Ti2Hf2CN3 in R3m, no. 160 | LDA | density of states within about 0.4 eV of the Fermi energy 0.337 states/eV per atom
FeNi, (001) film, about 9 Å thick ({110} on the underlying cubic axes), with Ru for the outermost Fe | LDA | density of states within about 0.2 eV of the Fermi energy 1.548 states/eV per atom | DOS spin polarization near E_F -12.60 % | largest atomic spin magnetic moment 2.622 μ_B
HfZr3O8 in Amm2, neutral Li interstitial, 24-atom cell, from the pure elements | PBEsol | formation enthalpy 1.67 eV
GaAlAsBi in R3m, no. 160, (11-20) surface plane, 4.3 Å film | LDA | computed E_g 1.28 eV
Ti2CN in P4/mmm, no. 123, (110) surface plane, 4.2 Å film | PBE | vacuum work function 3.17 eV
Ga4In2P5As in Pm, no. 6, Ga_In^{0} (next to 2 As and 2 P), 24-atom cell, from the pure elements | RPBE (remark: doubtful: it includes the strain energy of another functional's geometry) | formation enthalpy -0.82 eV
Al4N3P in P-43m, neutral N-on-P antisite, 64-atom cell | HSE06 | computed widest DOS gap near the Fermi level E_F 0.901 eV | computed energy gap between occupied and unoccupied states 0.901 eV
Zr2HfSe6 in R-3, no. 148, sheet, 1 layer | LDA (remark: doubtful: it includes the strain energy of another functional's geometry) | formation energy per atom -1.32 eV atom⁻¹
Cu2InGaSe4 in I-42m | r2SCAN+rVV10 | average volume per atom 22.8 Å³ per atom
rutile TiO2, V_Ti^{0}, 24-atom cell | PBEsol (remark: doubtful: the moment doesn't fit the electron count, so bands are partly filled on this k-mesh) | total spin magnetic moment of the cell 3.657 μ_B | largest atomic spin magnetic moment 0.312 μ_B
FeCoPt2 in Cmmm, Ni substituting for Co (next to 2 Co, 2 Fe and 8 Pt), 25% Ni | LDA | density of states within about 0.4 eV of the Fermi energy 1.164 states/eV per atom | DOS spin polarization near E_F -32.54 % | total spin magnetic moment of the cell 19.9 μ_B | largest atomic spin magnetic moment 2.804 μ_B
half-Heusler NiHfSi | PET-OMat-S (machine-learned potential) | average volume per atom 16.0 Å³ per atom
SnSi3Ge4 in Cm, no. 8, Si_Ge^{0} (site 2 of 4), 32-atom cell, from the pure elements | MACE-MPA-0 (machine-learned potential) | formation enthalpy -0.04 eV
CuPt-ordered In2AsSb in R3m, no. 160, (11-20) surface plane, 8.9 Å film | PBEsol | ionisation energy 4.74 eV
tiemannite (HgSe) | HSE06 | computed E_g 0.00 eV [measured: band gap = 0.0 eV (zero-gap material)]
Al2CuCo in Pmc2_1, no. 26 | SevenNet-0 (machine-learned potential) | bulk elastic modulus 129 GPa
Mn3Cd2ZnTe6 in P312, no. 149 | LDA (remark: not the ground state) | density of states within about 0.4 eV of the Fermi energy 0.510 states/eV per atom | DOS spin polarization near E_F -6.13 % | largest atomic spin magnetic moment 4.038 μ_B
Nb2AsP in Imm2, no. 44, (010) surface plane, 5.1 Å film | PBEsol | nearest-neighbor distance averaged over all atoms 2.497 angstrom | slab thickness between the outermost nuclei 3.404 angstrom | shortest interatomic contact 2.444 angstrom
HgMn2S3 in Imm2, no. 44, (100) surface plane, 4.1 Å film | PBE | largest atomic spin magnetic moment 4.193 μ_B
WTa in Cmmm, no. 65, (100) surface plane, 11.2 Å film | PBE | density of states within about 0.2 eV of the Fermi energy 1.087 states/eV per atom
CdTe, (110) surface plane, 13.8 Å film | PBE | electron affinity χ 3.91 eV [measured: CdTe (F-43m): electron affinity = 4.28 eV]
Cu2O in Pn-3m, (111) surface, 9.8 Å film | vdW-DF2 | ionisation energy 5.29 eV [measured: ionisation energy = 5.78 eV ((111) face, 90 K, 6 eV laser photoemission)]
CdMgCs2Br6 in P-3m1, no. 164, (10-10) surface plane, 19.7 Å film | r2SCAN | computed E_g 3.99 eV
PbTiSrBaO6 in Cm, no. 8 | PBEsol | ρ 7.024 g/cm^3 | nearest-neighbor distance averaged over all atoms 2.110 angstrom | unit-cell parameter a 9.969 angstrom | lattice parameter b 5.772 angstrom | lattice parameter c 5.803 angstrom | conventional unit-cell parameter β 125.4 deg
Al3InN3As in P3m1, no. 156, As_Al^{0} (next to 1 N), under +3% of biaxial strain in the (0001) plane (on the ordered crystal's own axes), 32-atom cell | PBEsol | density of states within about 0.4 eV of the Fermi energy 0.079 states/eV per atom
vacancy-ordered double perovskite PbCs2Cl6, (111) surface plane, 12.5 Å film | PBEsol | ionisation energy 6.97 eV
NiCuAl2 in P4/mmm | PBE | average volume per atom 12.7 Å³ per atom
AgCo in R-3m, no. 166, (10-10) surface plane, 6.3 Å film | LDA (remark: doubtful: it includes the strain energy of another functional's geometry) | E_surf 1.56 J/m^2
WSSe in P-3m1, no. 164, sheet, 4 layers | HSE06@PBE | computed E_g 1.30 eV [measured: WSSe (P3m1): optical gap = 1.9 eV (film, 1 layer, 0 K, photoluminescence)]
PbS, sheet | WC | electron affinity χ 2.74 eV
NbTaTiC3 in P2/m, no. 10 | PBE | unit-cell parameter a 5.430 angstrom | lattice parameter b 3.141 angstrom | lattice parameter c 7.683 angstrom
PtSnZr2S8 in C2/m, no. 12 | GLLB-SC | computed E_g 1.10 eV